r2SCAN+U gives lanthanum vanadite (Pnma, No. 62) a volume per atom of 12.2 Å³/atom. Experimentally, it has a volume of 12.08 Å³/atom (diffraction).
r2SCAN meta-GGA gives Ti2WRe (Fm-3m, No. 225) an E_f of -0.13 eV per atom.